cubic perovskite BaO3Ru by r²SCAN, from the elastic constants => polycrystalline longitudinal sound velocity 6.48 km/s, polycrystalline shear wave velocity v_s 3.69 km/s, Debye temperature θ_D calculated from elastic constants 520 K
GeLi2MgO4 (Pc) by HSE => computed bandgap 5.90 eV [observed: GeLi2MgO4 (orthorhombic Pmn2_1, Pmn21): band gap = 5.47 eV (powder, 300 K, diffuse reflectance spectroscopy)]
Al2LaSc (P4/mmm) by r²SCAN => cell volume per atom 23.3 Å³/atom
AlBi2Cs2Na (Ibam) by r²SCAN+rVV10 => volumetric mass density 5.28 g/cm3, decomposition energy ΔE_d (compound minus competing phases) -58 meV per atom, cohesive energy of the solid 2.46 eV/atom
Ca2Cl2FeO3 (C2/m) by r²SCAN+U => E_form -2.28 eV/atom
RbCH4(HF2) (Cmc21) by r²SCAN+D3 => E_form -1.21 eV/atom
B4NbSc (P6/mmm) by r²SCAN => E_form -0.94 eV/atom
ordered Hf0.4Zr0.6N (R3m) by r²SCAN => volumetric mass density 9.77 g/cm3, decomposition energy ΔE_d (compound minus competing phases) 27 meV per atom, cohesive energy of the solid 7.31 eV/atom, density of states at the Fermi level 0.36 per eV per atom
CdS2O7 (C2) by r²SCANh => magnetization M 0.00 μB/atom
MnSe2 (Pnnm) by r²SCAN => highest magnetic moment on any atom 4.31 μ_B, spontaneous magnetization 0.00 T, energy of the lowest non-ferromagnetic order relative to the ferromagnetic state -86 meV per magnetic atom [observed: MnSe2 (P-3m1): saturation moment per atom = 1.3 μB (monolayer, film, approximate, MBE-grown on GaSe-seeded GaAs); MnSe2 (pyrite, Pa-3): ordered moment = 5 μB (for Mn)]
LiBe2(BO3)Cl2 (R3) by r²SCAN+rVV10 => cell volume per atom 15.2 Å³/atom
Ba3SiO3 (Cmcm) by r²SCAN => magnetization M 0.00 μB/atom